First-principles data

[MS1] Ca3N2 in R-3c: volume = 18.7 Å³ per atom
[vdW-DF3-opt2] Ti4SiN3 in R-3m, No. 166: volume = 11.0 Å³ per atom
[r2SCAN+D3(BJ)] hydrogen (H) in P63/mmc, No. 194, pressure: 2 GPa (remark: doubtful: two programs disagree under rVV10): volume = 7.6 Å³ per atom
[HISS] ordered AlP0.8Sb0.2 in R3m, No. 160: volume = 21.9 Å³ per atom
[r²SCAN] VPt in P4/nmm, No. 129: volume = 14.4 Å³ per atom; vs measured: VPt (P4/mmm): volume 14.08 Å³/atom (diffraction)
[PBEsol] Mg3Zn3S2Te3Se in Cm, No. 8: volume = 26.0 Å³ per atom
[HSE06] ScMnAsO in P4/nmm, No. 129, +1% isotropic strain within the (001) plane: volume = 16.4 Å³ per atom
[r²SCAN] Ge5S4Se in R-3m: volume = 20.1 Å³ per atom
[r²SCAN] HfIrCu in Cmcm, No. 63, -1.6% isotropic strain within the (010) plane: volume = 15.9 Å³ per atom
[TM] La2GaTe in P4/mmm, No. 123: volume = 31.7 Å³ per atom
[r2SCAN+SOC] TaW2 in Cmcm: volume = 16.5 Å³ per atom
[r²SCAN] Cs2RbKH4 in Cmmm, No. 65: volume = 29.2 Å³ per atom
[r²SCAN] Ir3Pd3Ge2Si in Amm2: volume = 14.7 Å³ per atom
[PBEsol] Cd3Hg2S4Te in Imm2, No. 44: volume = 26.6 Å³ per atom
[HSE06] Na2LaAgI6 in P-3m1, No. 164: volume = 59.4 Å³ per atom
[PBEsol] Cr3Ge in Pm-3n, No. 223, -3% isotropic strain within the (111) plane: volume = 11.2 Å³ per atom